Calculated properties

AlTi2C MAX phase (at 9 GPa) was studied in DFT-PBE, where its volume per atom equals 13.2 Å³ per atom. α-Li3N (-0.5% biaxial strain in the (0001) plane) was studied in SevenNet-l3i5+D3(BJ) (machine-learned potential), where its energy relative to the unstrained structure equals 0.300 meV per atom and its mean in-plane stress σ∥ (positive = tensile) equals -0.918 GPa. Within DFT-PBE, TaBi2SbO8 (space group Immm, orthorhombic) is found to have a volume per atom of 14.7 Å³ per atom. Ta10Ge5Si (space group Fmm2) was studied in DFT-PBEsol, where its lattice constant a equals 9.317 Å, its lattice constant b equals 11.94 Å, its unit cell dimension c equals 9.312 Å, its mass density equals 14.12 g cm⁻³, its average nearest-neighbor distance equals 2.603 Å and its minimum first-shell distance around Ge equals 2.498 Å. Within DFT-PBEsol, Ruddlesden-Popper MoSr2O4 is found to have a volume per atom of 13.8 Å³ per atom. ZnV2O6 (space group C2) (+2.25% biaxial strain in the (001) plane, other dimensions held) was studied in DFT-PBE, where its directionally averaged hole effective mass (harmonic mean) equals 2.430 m_0. Within DFT-PBE, TiZrSi4 (space group Amm2, orthorhombic) (+0.5% biaxial strain in the (001) plane) is found to have a calculated band-gap energy of 0.00 eV. ZrSi3O8 (space group Cmmm) was studied in MACE-MPA-0 (machine-learned potential), where its volume per atom equals 9.2 Å³ per atom. Within DFT (LDA), SbB2N3 (space group Amm2, orthorhombic) (on the lattice of AlB2N3) is found to have a density of electronic states g(E) within roughly 0.4 eV on either side of the Fermi level of 0.407 states/eV per atom. LaPt5 (space group P6/mmm) was studied in PET-OMAD-S (machine-learned potential), where its volume per atom equals 18.4 Å³ per atom. Experiment gives it a volume of 18.42 Å³/atom (diffraction). Within DFT-PBE, Sn3In2Au3 (space group Pm, monoclinic) is found to have a lattice constant a of 6.832 Å, a lattice constant b of 3.957 Å, a unit cell dimension c of 7.597 Å, a mass density of 9.774 g cm⁻³, an average nearest-neighbor distance of 2.871 Å and a lattice angle β of the conventional cell of 103.2 deg. Within DFT-PBEsol, CoRuNb (space group Imma, orthorhombic) (-2% biaxial strain in the (100) plane) is found to have a maximum distance from Co to its first-shell neighbors of 2.439 Å and a relative change in the (100) interplanar spacing of 1.841 %. Within DFT-PBEsol, super-Cmcm InSb is found to have a lattice constant a of 6.023 Å, a lattice constant b of 6.236 Å, a unit cell dimension c of 17.28 Å, a mass density of 7.263 g cm⁻³ and an average nearest-neighbor distance of 2.994 Å. In experiments on InSb (F-43m), the density is 5.78 g/cm³ (300 K). NiRh2Ru (space group P3m1, trigonal) was studied in MACE-MPA-0 (machine-learned potential), where its lowest Γ-point phonon frequency excluding acoustic modes (imaginary reported as negative) equals 97.03 cm-1. Within PBEsol+U, TiMgO3 (space group P4mm, tetragonal) (remark: doubtful) is found to have a directionally averaged hole effective mass (harmonic mean) of 1.375 m_0. HfSiO4 (space group R-3m) (+1.5% biaxial strain in the (0001) plane, other dimensions held) was studied in HSE06@PBE, where its calculated band-gap energy equals 6.30 eV. Experiment gives unstrained HfSiO4 (amorphous) a band gap of 6.0 eV.